Crystal  Space group  Functional  Result  experiment
trigonal AsSn2Te  P-3m1, No. 164  DFT (r2SCAN)  cell length a 4.223 Å; cell parameter along the c axis 21.45 Å  -
monoclinic Ni7Rh3  C2/m, No. 12  DFT (PBEsol)  cell length a 12.92 Å; lattice constant b 3.578 Å; cell parameter along the c axis 5.065 Å; ρ 10.41 g cm⁻³; average nearest-neighbor distance ⟨dNN⟩ 2.501 Å; interaxial angle β in the conventional cell 101.4 °  -
tetragonal GeLa2Pd2  P4/mbm, No. 127  DFT (r2SCAN)  cell length a 7.646 Å; cell parameter along the c axis 4.017 Å; ρ 7.966 g cm⁻³; average nearest-neighbor distance ⟨dNN⟩ 2.846 Å; smallest interatomic separation 2.742 Å  -
rhombohedral NaO4U  R-3m, No. 166  DFT (PBEsol)  cell length a 3.943 Å; cell parameter along the c axis 17.76 Å  a = 3.954, c = 17.66 Å (diffraction)